Task: estimate the PBE result for CaAl2HfO6 (No. 44) (in the unit cell of SrAl2HfO6).
Answer: calculated minimum direct energy gap 4.082 eV

Task: estimate the HSE06@PBE result for Ga3Al2As2Sb3 (Imm2) (+3.6% shear strain between [001] and [010]).
Answer: calculated minimum direct energy gap 0.891 eV

Q: What does LDA give for ordered Ge0.5Si0.5O2 (No. 113) (in the unit cell of SnSiO4)?
A: The calculated minimum direct energy gap is 0.545 eV.

Task: estimate the PBE0 result for magnesium metatitanate (No. 160).
Answer: calculated minimum direct energy gap 5.456 eV
As measured, MgTiO3 (R-3) has a band gap of 3.7 eV (298 K).

Task: estimate the PBEsol result for cubic boron phosphide (+3% (001) biaxial strain, out-of-plane dimension fixed).
Answer: calculated minimum direct energy gap 3.002 eV
As measured, BP (F-43m) has a smallest direct gap of 4.25 eV (film, photo- and electroreflectance).

Task: estimate the HSE06 result for cubic BTO (No. 221) (shear strain of +3.6% between the [001] and [110] directions).
Answer: calculated minimum direct energy gap 2.985 eV
Experimentally, unstrained BaTiO3 (Pm-3m) has a band gap of 3.41 eV (thermal gap from high-temperature equilibrium conductivity (above 600 C), conductivity minimum vs PO2).

Q: What does PBEsol give for LiLaMo2O8 (I-4) (at 4 GPa)?
A: The calculated minimum direct energy gap is 3.444 eV.

Task: estimate the vdW-DF-cx result for Ba2SrSn3O9 (No. 123).
Answer: calculated minimum direct energy gap 0.789 eV

Task: estimate the r2SCAN result for a sheet of boron nitride (+3% in-plane biaxial strain).
Answer: calculated minimum direct energy gap 5.176 eV

Task: estimate the HSEsol result for zinc telluride (No. 186) (initial structure: P63mc, variant 1).
Answer: calculated minimum direct energy gap 2.141 eV
As measured, ZnTe (F-43m) has a band gap of 2.26 eV (298 K).

Q: What does HSE06 give for MgCdHgS3 (No. 156)?
A: The calculated minimum direct energy gap is 1.776 eV.

Task: estimate the HSE06@PBE result for BaInAs (No. 156) (in the unit cell of SrInAs).
Answer: calculated minimum direct energy gap 0.853 eV